First-principles data

InGa7Sb8 in Pmm2 by DFT-r2SCAN → calculated maximum gap around the Fermi energy 0.215 eV, calculated HOMO-LUMO gap 0.215 eV
Ga4VO8 in C2/m, Co_Ga (4-fold site), 1 in every 8 substituted by r2SCAN50 (remark: doubtful) → calculated maximum gap around the Fermi energy 5.531 eV
Ge3P4 in P-43m by DFT-HSE06 → calculated maximum gap around the Fermi energy 0.809 eV, calculated HOMO-LUMO gap 0.809 eV
Al5P2AsSb2 in Imm2, As_P⁰, periodic cell with 70 atoms by DFT-r2SCAN → calculated maximum gap around the Fermi energy 1.051 eV, calculated HOMO-LUMO gap 1.051 eV
CuHgF5 in C2/m, Zn_Cu, 1 in every 4 substituted by HSE03 (remark: doubtful: the moment doesn't fit the electron count, so bands are partly filled on this k-mesh) → calculated maximum gap around the Fermi energy 1.751 eV, calculated HOMO-LUMO gap 0.000 eV, total spin moment ms of the cell 1.247 μB, highest spin moment of any atom 1.157 μB
HfTi2O6 in P1 by PBEsol0 → calculated maximum gap around the Fermi energy 4.752 eV, calculated HOMO-LUMO gap 4.752 eV
TaV3O10 in P-4m2 by rVV10 → calculated maximum gap around the Fermi energy 1.173 eV, calculated HOMO-LUMO gap 1.173 eV
SnPSe3 in Pc by DFT-r2SCAN → calculated maximum gap around the Fermi energy 1.341 eV, calculated HOMO-LUMO gap 1.341 eV; vs experiment: band gap = 2.0 eV (77 K)
Ca3BSbO3 in P6_3/mmc, Cl_O, 1 in every 18 substituted by DFT-PBEsol → calculated maximum gap around the Fermi energy 2.055 eV, calculated HOMO-LUMO gap 0.000 eV
M-type LuTaO4 in C2/c, P_O (4-fold site), P doping level: 12.5% by optB86b-vdW → calculated maximum gap around the Fermi energy 0.819 eV, calculated HOMO-LUMO gap 0.000 eV
CdI2-type SiS2 in P-3m1, Ga substituting for Si, 1 in 9 by HSE06+D3(BJ) → calculated maximum gap around the Fermi energy 1.935 eV, calculated HOMO-LUMO gap 0.000 eV
KCrS2O8 in P-3, F_O (4-fold site), 1 in every 24 substituted by DFT-HSE06 → calculated maximum gap around the Fermi energy 3.481 eV, calculated HOMO-LUMO gap 0.190 eV, total spin moment ms of the cell 10 μB, highest spin moment of any atom 2.860 μB